Calculated properties

compound & symmetry & case & theory & remark & result & experimental value \\
\hline
rhombohedral diantimony triselenide & R3̄m & at 2 GPa & r2SCAN meta-GGA & doubtful & density of states within about 0.2 eV of the Fermi level 0.429 states/eV per atom & - \\
tetragonal Fe₅BSi₂ & I4/mcm & - & DFT (PBEsol) & - & volume 10.0 Å³/atom & - \\
hexagonal PdNaCsSi₂ & P6̄m2 & - & DFT-LDA & - & shear modulus (Hill average) 9.31 GPa; Young's modulus (Hill average) 24.92 GPa; Poisson's ratio (Hill average) 0.339 & - \\
cubic manganese aluminum & Pm3̄m & +2.4% biaxial strain in the (001) plane, other dimensions held & LDA (VWN) & - & density of states within about 0.2 eV of the Fermi level 1.093 states/eV per atom; mean Fermi velocity 2.525 10⁵ m/s; spin polarisation near the Fermi level -80.70 %; largest spin moment on one atom 1.844 μB & unstrained MnAl (τ, P4/mmm): ordered moment = 1.94 μB (for Mn) \\
monoclinic antimonic oxide & C2/c & - & DFT (PBEsol) & - & volume 11.7 Å³/atom & volume = 11.37 Å³/atom (diffraction) \\
tetragonal Pt₂Hf & I4/mmm & - & PET-OMAD-S (machine-learned potential) & - & shear modulus (Hill average) 57.85 GPa; Young's modulus (Hill average) 158.5 GPa; elastic constant C11 239.0 GPa; elastic constant C12 204.6 GPa; elastic constant C13 158.6 GPa; elastic constant C33 304.9 GPa & - \\
orthorhombic GaCuSiSe₄ & Aem2 & - & HSE06 hybrid DFT & - & theoretical band gap 1.42 eV & - \\
tetragonal Al₂Co₂Ir₂FeHf & P4̄m2 & - & r2SCAN meta-GGA & - & density of states within about 0.2 eV of the Fermi level 0.186 states/eV per atom; spin polarisation near the Fermi level 99.91 %; largest spin moment on one atom 3.163 μB & - \\
orthorhombic BiCu₂LaO₂Se₂ & Cmm2 & - & r2SCAN meta-GGA & - & hole mass (harmonic mean over directions) 1.375 m_e; median energy of the optical transitions 4.871 eV & - \\
cubic GaCe & Pm3̄m & - & PET-OMat-S (machine-learned potential) & - & volume 24.4 Å³/atom & - \\
rhombohedral C₁₂H₁₂CrO₆ & R3 & at 0.5 GPa & HSE06+D3(BJ) & - & theoretical band gap 4.43 eV & - \\
orthorhombic AuScBaTe₃ & Cmcm & -1.6% biaxial strain in the (001) plane & r2SCAN meta-GGA & - & energy relative to the unstrained cell 4.871 meV/atom; mean in-plane stress, positive in tension -1.642 GPa & - \\
monoclinic Cr₂V₂C₃ & C2/m & - & WC & doubtful: it includes the strain energy of another functional's geometry & formation energy -0.41 eV/atom & - \\
monoclinic Cr₃Te₂Se₂ & C2/m & - & PET-OMat-S (machine-learned potential) & - & formation energy -0.28 eV/atom & - \\
hexagonal Al₆CoGe₂ & P6̄ & - & PBEsol+DMFT & - & largest lasting moment of a d shell in the paramagnet 0.060 μB; largest instantaneous moment of a d shell 1.306 μB; mass enhancement of the quasiparticles 1.057 & - \\
monoclinic Si₂CGe & Cm & -0.75% biaxial strain in the (001) plane & DFT-LDA & - & density of states within about 0.4 eV of the Fermi level 0.133 states/eV per atom & - \\
rhombohedral CuSr₂O₂I & R3̄m & -0.8% biaxial strain in the (0001) plane & PET-MAD-S 1.6 (machine-learned potential) & - & energy relative to the unstrained cell 0.960 meV/atom; mean in-plane stress, positive in tension -0.812 GPa & - \\
trigonal Ir₂SrO₆ & P3̄1m & +1.5% uniaxial strain along [0001] & r2SCAN meta-GGA & - & density of states within about 0.2 eV of the Fermi level 0.556 states/eV per atom; spin polarisation near the Fermi level 45.45 %; largest spin moment on one atom 0.599 μB; energy relative to the unstrained cell 0.570 meV/atom; uniaxial stress, positive in tension 1.034 GPa & - \\
tetragonal Pt₉MnSc₂ & I4/mmm & I4/mmm order with 67% unlike pairs & DFT (PBEsol) & not the ground state & density of states within about 0.4 eV of the Fermi level 0.756 states/eV per atom; spin polarisation near the Fermi level 22.77 %; shear modulus (Hill average) 101.3 GPa; Young's modulus (Hill average) 265.2 GPa; highest zone-centre vibration of the computed cell 258.0 cm⁻¹; largest spin moment on one atom 3.805 μB & - \\
tetragonal Ga₂ZnCuRh₄ & I4mm & - & vdW-DF-C09 & - & density of states within about 0.4 eV of the Fermi level 0.616 states/eV per atom & - \\
trigonal InCu₃AuAg & P3m1 & - & DFT (PBEsol) & - & density of states within about 0.4 eV of the Fermi level 0.297 states/eV per atom & - \\
trigonal HfTa₂Sr₃O₉ & P3̄m1 & - & MACE-MPA-0 (machine-learned potential) & - & elastic constant C44 94.36 GPa; Poisson's ratio (Hill average) 0.312; longitudinal speed of sound in a polycrystal 5.854 km/s; transverse speed of sound in a polycrystal 3.062 km/s; elastic Debye temperature 426.8 K & - \\
LaYSi2O7 & C2/c & C2 order with 33% unlike pairs & AM05 & doubtful: it includes the strain energy of another functional's geometry & formation energy -3.17 eV/atom & - \\
tetragonal GaHg₂LiTe₄ & I4̄ & - & MACE-MPA-0 (machine-learned potential) & without LO-TO splitting & highest zone-center phonon frequency 291 cm-1 & - \\
tetragonal ZrSiSe₄ & I4₁/a & - & DFT (PBEsol) & - & theoretical band gap 0.00 eV & - \\
SC16 gallium monoarsenide & - & - & DFT (PBEsol) & - & bulk modulus 68 GPa & GaAs (F-43m): bulk modulus = 74.66 GPa (298 K, isothermal) \\
PbZrO3 & I4/m & at 5 GPa & r2SCAN meta-GGA & - & volume 15.5 Å³/atom & PbZrO3 (Pbam) at ambient pressure: volume = 14.27 Å³/atom (100 K, diffraction) \\
tetragonal InPt₄Mn₃ & I4/mmm & - & MACE-MPA-0 (machine-learned potential) & not the ground state; without LO-TO splitting & highest zone-center phonon frequency 239 cm-1 & - \\
tetragonal ordered Cs₀.₅Li₁.₅S & P4̄m2 & - & DFT (PBEsol) & - & volume 23.2 Å³/atom & - \\
Sc2TiPd & P4/mmm & - & RPA@r²SCAN & - & formation energy -0.37 eV/atom & - \\
monoclinic PbGe₅ & P2₁/m & - & DFT (PBEsol) & - & density of states within about 0.4 eV of the Fermi level 0.110 states/eV per atom & - \\
trigonal AlIn₅As₄Sb₂ & P3m1 & - & DFT (PBEsol) & - & elastic constant C44 21.72 GPa; Poisson's ratio (Hill average) 0.298; Vickers hardness (empirical estimate) 3.655 GPa; longitudinal speed of sound in a polycrystal 3.949 km/s; transverse speed of sound in a polycrystal 2.117 km/s; elastic Debye temperature 228.3 K & - \\